According to the study of a defect (r2SCAN, against HSE06's band edges, with one trapped carrier's self-interaction removed), interstitial H in SrCa2Sb2 [Pnma] has a defect formation energy for a midgap Fermi level, minimized over the allowed atomic chemical potentials of 0.30 eV.
According to DFT (r2SCAN), FeSi-type ReSi has a ρ of 13.13 g/cm3, a signed distance to the hull of all other phases (positive above) of 54 meV atom⁻¹, a cohesive energy (E_coh) of 6.31 eV atom⁻¹ and an electronic density of states at the Fermi level N(EF) of 0.62 per eV per atom. When it is measured, the density is 13.08 g/cm³ (cubic).
At the DFT (PBE) level, La3Bi [Pm-3m] shows a volume per atom of 32.8 Å^3/atom.
According to DD-r2SCANH with spin-orbit coupling, ceria (CeO2) [Fm-3m] has a difference between the lowest direct and fundamental band gaps (E_dir − Eg) in DD-r2SCANH of 0.13 eV.
According to DFT (PBE), a Sr3Ir4Sn4(100) slab [I-43m] has an E_surf of 1.11 J/m^2.
According to DFT (PBE), ThB2 [P6/mmm] has a ρ of 10.38 g/cm3, a cohesive energy (E_coh) of 6.72 eV atom⁻¹ and an electronic density of states at the Fermi level N(EF) of 0.28 per eV per atom.
At the DFT (LDA) level, K2HgSiO4 [C2] shows a magnetization M of 0.00 Bohr magnetons per atom.
At the a learned potential, which relaxed it where DFT didn't level, Zr4Au2O [P4/mmm] shows a MLFF-relaxed volume of 17.55 Å^3/atom, an E_form (relaxed and evaluated with an ML potential) of -1.148 eV atom⁻¹ and an energy above the hull after geometry optimization with a machine-learning force field alone of 57 meV atom⁻¹.
At the r2SCAN+D4 level, Zn2SbI [P-3m1] shows a magnetization M of 0.00 Bohr magnetons per atom.
At the DFT (r2SCAN) level, Ca2MgGe2 [P4/mbm] shows a site magnetic moment (max.) of 0.04 μB, a μ_0M_s of 0.04 T, a spin polarization ratio at the Fermi energy (absolute value) of 21 % and a min(E_non-FM) − EFM of 13 meV per magnetic atom.
At the r2SCAN+rVV10 level, BiTh3O5 [P4/nmm] shows a volume per atom of 17.0 Å^3/atom.
According to r2SCAN+rVV10, Ba3YTe2Se3 [P63/mcm] has a formation energy from the elements of -2.11 eV atom⁻¹.
According to DFT (r2SCAN), Ba3Tm2O5Cl2 [I4/mmm] (remark: 4f levels left out) has a calculated band-gap energy of 4.28 eV.
According to r2SCAN+rVV10, SrThSb [I4/mmm] has a ρ of 7.69 g/cm3, a signed distance to the hull of all other phases (positive above) of 308 meV atom⁻¹, a cohesive energy (E_coh) of 4.34 eV atom⁻¹ and an electronic density of states at the Fermi level N(EF) of 0.63 per eV per atom.
At the HSE06+D3 level, Li2PtCl6 [R-3] shows a formation energy from the elements of -1.28 eV atom⁻¹.
According to DFT (r2SCAN), BaGe4O9 [P-6c2] has a volume per atom of 14.2 Å^3/atom. When BaGe4O9 (P3) is measured, the volume is 13.17 Å³/atom (diffraction).